[AM05] NiAu2Ag in Cm (remark: doubtful: it includes the strain energy of another functional's geometry): E_mix (ref. Au3Ag and Ni3Ag, both Pmm2) = 35.65 meV atom⁻¹
[r2SCAN meta-GGA] ZrCdIn2 in P4/mmm: ρ = 8.340 g/cc, average nearest-neighbor distance ⟨d_NN⟩ = 3.112 Å, a-axis lattice constant = 4.454 Å, unit cell dimension c = 4.349 Å, average Cd-site bond length (12 nearest neighbors) = 3.125 Å
[DFT (PBEsol)] NbAs in R3m, using the ZrAs cell parameters: electronic density of states near the Fermi level (within about 0.2 eV) = 1.026 states/eV per atom, average band velocity magnitude at E_F = 2.948 10⁵ m/s, direction-averaged ω_p = 3.831 eV, ab-plane unscreened plasma frequency = 3.781 eV, bare c-axis plasma frequency ω_p,c = 3.930 eV, ρ_0λ averaged over transport directions = 10.82 10⁻¹⁶ Ω m²
[r2SCAN+D3(BJ)] alpha-Bi2SeO5 in Aem2, uniaxial strain ∥ [001]: +0.8% (remark: without LO-TO splitting): highest phonon wavenumber at q = 0 (without LO–TO splitting) = 818 cm-1
[MACE-MPA-0 (machine-learned potential)] LaTiNi2Ge2 in P-3m1: min. optical phonon freq. at Γ (imag. as negative) = 95.31 cm-1
[r2SCAN meta-GGA] Ga2Al2N3As in Cmm2: E_form = -0.64 eV per atom
[HSE12s] orthorhombic PtGe, biaxial ε_∥ = +3%, (001) plane: V/N = 16.7 Å³ per atom [measured: unstrained PtGe (Pnma): volume 16.08 Å³/atom (diffraction)]
[SevenNet-l3i5+D3(BJ) (machine-learned potential)] Na2TlPO4 in I-42m: V/N = 14.7 Å³ per atom